crystal, symmetry, system, theory, remark, result, experiment
rhombohedral CHfTi, R3m, -, PET-MAD-S 1.6 (machine-learned potential), -, C11 283.9 GPa; C12 64.18 GPa; C13 53.57 GPa; C33 249.5 GPa; C44 4.68 GPa, -
AlBPSb, P3m1, +0.8% uniaxial strain along [0001], PBEsol, -, Voigt–Reuss–Hill shear modulus 58.64 GPa; Young's modulus (Voigt–Reuss–Hill average) 144.0 GPa; C11 180.6 GPa; C12 47.79 GPa; C13 30.17 GPa, -
zinc-blende AlP, F-43m, +2% uniaxial strain along [001], GW (G0W0 from LDA), -, theoretical min. direct gap 3.867 eV, "unstrained AlP (cubic, F-43m): smallest direct gap = 3.6 eV (4.2 K, at Γ point)"
NiAs-type BiPt, -, -, PET-OMAD-S (machine-learned potential), -, C44 30.40 GPa; ν (Hill average) 0.371; aggregate compressional wave velocity VP 3.197 km s⁻¹; transverse sound velocity vt of the polycrystalline aggregate 1.449 km s⁻¹; elastic Debye temperature θD 172.1 K, "Debye temperature = 157.6 K (single crystal, calorimetric, T^3 term of the low-temperature heat capacity in 0.1 T)"
B2 MgAu, Pm-3m, -, PBE, -, electronic DOS in a window of about ±0.2 eV centered on the Fermi energy 0.280 states/eV per atom; avg. Fermi velocity vF 12.98 10⁵ m/s, -
ceria (CeO2), -, -, PBEsol, without LO-TO splitting, top zone-centre optical mode 435 cm^-1, "highest zone-centre phonon = 464 cm⁻¹ (cubic fluorite, ceramic, 300 K, Raman scattering)"
B2 AlRu, Pm-3m, -0.75% biaxial strain in the (111) plane, PET-OMat-S (machine-learned potential), -, E(ε) − E(0) 1.915 meV per atom; ⟨σ∥⟩ (tension positive) -3.071 GPa, -
CdAs2, I4122, at 1.5 GPa, PBEsol, -, volume strain εV -3.105 %, -
tetragonal Al2CuNi, P4/mmm, -, PBEsol, -, density 5.970 g/cm3; avg. NN distance rNN 2.497 Å; lattice constant a 2.889 Å; lattice parameter c 5.873 Å; average nearest-neighbor distance at the 14-coordinate Ni site 2.661 Å, -
rhombohedral NaP2Ta, R-3m, -, SevenNet-l3i5 (machine-learned potential), without LO-TO splitting, top zone-centre optical mode 332 cm^-1, -
diamond-cubic Ge, Fd-3m, at 4.5 GPa, PBEsol, -, lattice constant a 5.564 Å; density 5.602 g/cm3; avg. NN distance rNN 2.409 Å; shortest bond length from Ge to its first coordination sphere 2.409 Å; maximum distance from Ge to its first-shell neighbors 2.409 Å; volume strain εV -5.642 %, "Ge (Fd-3m) at ambient pressure: a = 5.65 Å (experimental reference value); Ge (α, Fd-3m) at ambient pressure: density = 5.32 g/cm³"
ThCr2Si2-type SrCo2Si2, I4/mmm, -, PBEsol, -, theoretical energy band gap 0.00 eV, -
BaMg2Sb2, P-3m1, on the lattice of BaMg2Bi2, PBEsol, -, avg. NN distance rNN 3.051 Å; average nearest-neighbor distance at the 4-coordinate Sb site 2.936 Å, -
hcp Ag, P63/mmc, -, SCC-DFTB (tight binding), -, electronic DOS in a window of about ±0.2 eV centered on the Fermi energy 0.342 states/eV per atom; avg. Fermi velocity vF 11.47 10⁵ m/s, -
Al3As2Sb, I-4m2, -, PET-OMAD-S (machine-learned potential), -, E_form -0.30 eV per atom, -
cubic ordered Cd0.5Zn0.5, Fd-3m, -, LDA, -, electronic DOS in a window of about ±0.2 eV centered on the Fermi energy 0.350 states/eV per atom; avg. Fermi velocity vF 14.91 10⁵ m/s, -